{"formula": "trigonal SnSi5", "sg": "P3m1", "xc": "PET-MAD-S 1.6 (machine-learned potential)", "mean atomic volume [Å³/atom]": 22.4}
{"formula": "In4PAsSb2", "sg": "R3m", "xc": "PET-MAD-S 1.6 (machine-learned potential)", "mean atomic volume [Å³/atom]": 30.8}
{"formula": "LiIn", "sg": "Pm-3m", "xc": "PBEsol", "mean atomic volume [Å³/atom]": 18.6, "observed": "LiIn (Fd-3m): volume 19.53 Å³/atom (diffraction)"}
{"formula": "HgZnS2", "sg": "P3m1", "case": "+2% biaxial strain in the (11-20) plane", "xc": "r2SCAN", "mean atomic volume [Å³/atom]": 23.1}
{"formula": "monoclinic AlIn7P2As6", "sg": "Pm", "case": "at a pressure of 6 GPa", "xc": "PBE", "mean atomic volume [Å³/atom]": 25.5}
{"formula": "hexagonal MoCrN2", "sg": "P63/mmc", "xc": "PBEsol", "remark": "doubtful", "mean atomic volume [Å³/atom]": 8.9}
{"formula": "ErFe4As12", "sg": "Im-3", "xc": "PBE", "mean atomic volume [Å³/atom]": 17.0}
{"formula": "orthorhombic Se", "sg": "Pbam", "xc": "PBE+D2", "mean atomic volume [Å³/atom]": 22.3, "observed": "Se (P21/c): volume 29.81 Å³/atom (299 K, diffraction)"}
{"formula": "NbN", "sg": "Fm-3m", "xc": "r2SCAN", "mean atomic volume [Å³/atom]": 10.7, "observed": "volume 10.52 Å³/atom (diffraction)"}
{"formula": "tetragonal SnZrBa2O6", "sg": "P4/mmm", "xc": "PBEsol", "mean atomic volume [Å³/atom]": 14.4}
{"formula": "monoclinic Co2PtSnO4", "sg": "C2/m", "case": "biaxially strained by +1.6% in the (001) plane", "xc": "PBEsol", "mean atomic volume [Å³/atom]": 11.0}
{"formula": "tetragonal InSc2N3", "sg": "I4/mmm", "xc": "PBEsol", "mean atomic volume [Å³/atom]": 11.6}
{"formula": "Ga2PAs", "sg": "Cm", "case": "-1% biaxial strain in the (100) plane", "xc": "MACE-MPA-0 (machine-learned potential)", "mean atomic volume [Å³/atom]": 21.9}
{"formula": "B2 AlNi", "sg": "Pm-3m", "case": "biaxially strained by +0.8% in the (111) plane", "xc": "PBEsol", "mean atomic volume [Å³/atom]": 11.9, "observed": "unstrained AlNi (Pm-3m): volume 11.96 Å³/atom (diffraction)"}
{"formula": "trigonal ZrTaCN", "sg": "P3m1", "case": "under uniaxial strain of +2.4% in the [1-100] direction", "xc": "PET-OMat-S (machine-learned potential)", "mean atomic volume [Å³/atom]": 12.2}
{"formula": "orthorhombic Ni2Sr3O5", "sg": "Immm", "case": "biaxially strained by +1.2% in the (100) plane", "xc": "rigid-ion Morse (force field)", "remark": "doubtful: it relaxed to a cell whose proportions differ from the given one's by over 8%", "mean atomic volume [Å³/atom]": 14.9}
{"formula": "cubic antiperovskite Ba3NAs", "case": "under uniaxial strain of +0.5% in the [111] direction", "xc": "PBEsol", "remark": "doubtful: two programs disagree under PBEsol", "mean atomic volume [Å³/atom]": 30.6}
{"formula": "hexagonal WC", "sg": "P-6m2", "xc": "PBEsol", "mean atomic volume [Å³/atom]": 10.3, "observed": "volume 10.38 Å³/atom (diffraction)"}
{"formula": "rock-salt HfN", "sg": "Fm-3m", "xc": "PBEsol", "mean atomic volume [Å³/atom]": 11.4, "observed": "volume 11.53 Å³/atom (diffraction)"}
{"formula": "ScSb2S4I", "sg": "P4/mmm", "xc": "r2SCAN", "mean atomic volume [Å³/atom]": 31.7}
{"formula": "trigonal Hg2CdSe3", "sg": "P3m1", "xc": "MACE-MPA-0+D3(BJ) (machine-learned potential)", "mean atomic volume [Å³/atom]": 29.5}
{"formula": "wurtzite InN", "sg": "P63mc", "xc": "GFN1-xTB (tight binding)", "mean atomic volume [Å³/atom]": 17.4, "observed": "volume 15.39 Å³/atom (diffraction)"}
{"formula": "tetragonal ordered Zr0.5Hf0.5N", "sg": "P4/mmm", "xc": "PBE", "mean atomic volume [Å³/atom]": 11.9}
{"formula": "Ti3Al", "sg": "P63/mmc", "xc": "r²SCAN+rVV10", "mean atomic volume [Å³/atom]": 16.5, "observed": "volume 16.72 Å³/atom (300 K, diffraction)"}